First-principles data

According to HSE06, CoAuIn3 in P3m1 (at 6 GPa) has a calculated band gap of 0.00 eV.
At the LDA level, B2AlInPAs3 in Cm, no. 8 (remark: doubtful: the gap is so narrow that the bands may be crossed or inverted) shows a calculated band gap of 0.09 eV.
At the DD-r2SCANH level, barium calcium tungstate in C2/m, no. 12 (uniaxial [001] strain of -1%) shows a calculated band gap of 5.29 eV. In the lab, unstrained Ba2CaWO6 (I4/m) shows a band gap of 3.6 eV (powder, diffuse reflectance).
At the HSE06+D3(BJ) level, C5H3ClN2O2 in P1, no. 1 (under 4 GPa) shows a calculated band gap of 3.44 eV.
At the HSE06+D3(BJ) level, W2MoS5Se in Cm shows a calculated band gap of 1.27 eV.
At the MS2 level, LaCo2B2 in I4/mmm (-3% biaxial strain in the (001) plane) shows a calculated band gap of 0.00 eV. When unstrained LaCo2B2 (I4/mmm) is measured, the band gap is 0 eV (metallic, no gap).
At the LDA level, AgBSe2 in Cc, no. 9 (under 4 GPa) shows a calculated band gap of 1.13 eV.
According to SCAN, lanthanum dititanate in C2/m, no. 12 has a calculated band gap of 4.56 eV. Experimentally, La2Ti2O7 (monoclinic perovskite, P21) has a band gap of 3.8 eV.